## CdMnAsCl [P-6m2]
LDA results
magnetic moment: 1.25 μB per atom

## MgZnSi2O6 [Cm], +1% uniaxial strain along [010]
GGA-PBEsol results
electron effective mass: 0.38 electron masses

## vacancy-ordered double perovskite Cs2SnCl6, +2% biaxial strain in the (001) plane, other dimensions held
GGA-PBE results
energy relative to the unstrained cell: 0.975 meV/atom
mean in-plane stress, positive in tension: 0.339 GPa

## MoTiIrAl6 [P2], at 7.5 GPa
GGA-PBEsol results
density of states within about 0.2 eV of the Fermi level: 0.557 states/eV per atom

## Cr4Sn2CN [P-3m1]
GGA-PBEsol results
formation energy: -0.14 eV per atom

## ordered Ge0.25Si0.75 [P21/m], at 4.5 GPa
PET-OMat-S (machine-learned potential) results
remark: without LO-TO splitting
highest zone-center phonon: 517 cm⁻¹
observed: Ge0.25Si0.75 (diamond-type random alloy, Fd-3m): highest zone-centre phonon 502 cm⁻¹ (film, 300 K, Raman scattering)

## rutile VO2 [P42/mnm], +1% uniaxial strain along [001]
GGA-PBEsol results
density of states within about 0.2 eV of the Fermi level: 0.502 states/eV per atom
spin polarisation near the Fermi level: 92.33 %
largest spin moment on one atom: 1.011 μB
energy relative to the unstrained cell: 1.026 meV/atom
uniaxial stress, positive in tension: 3.492 GPa

## zinc-blende MnN [F-43m], -1% biaxial strain in the (110) plane
GGA-PBEsol results
volume: 9.3 Å³ per atom

## LaAgOS [P3m1]
PET-OMat-S (machine-learned potential) results
lowest optical phonon at the zone centre (negative if imaginary): 15.27 cm⁻¹

## Li2TaNbO6 [R-3], +3% biaxial strain in the (0001) plane
WC results
theoretical band gap: 2.66 eV

## Zr3Al3C5 [P63/mmc]
r²SCAN results
density of states within about 0.4 eV of the Fermi level: 0.086 states/eV per atom

## Ag6InSi [P4/mmm]
PET-OMAD-S (machine-learned potential) results
formation energy: 0.04 eV per atom

## YScTa2O8 [P2], +1.6% biaxial strain in the (001) plane
AM05 results
volume: 12.3 Å³ per atom

## MnHfO2Br2 [Pmm2], +3.6% uniaxial strain along [010]
rev-vdW-DF2 results
longest distance from Mn to its first shell of neighbours: 2.512 Å
mean transverse strain: -1.043 %

## ZrNbGe2Si2 [C2]
GGA-PBEsol results
density of states within about 0.2 eV of the Fermi level: 0.251 states/eV per atom

## Cd5BeSe6 [P-3m1]
SevenNet-l3i5 (machine-learned potential) results
volume: 22.2 Å³ per atom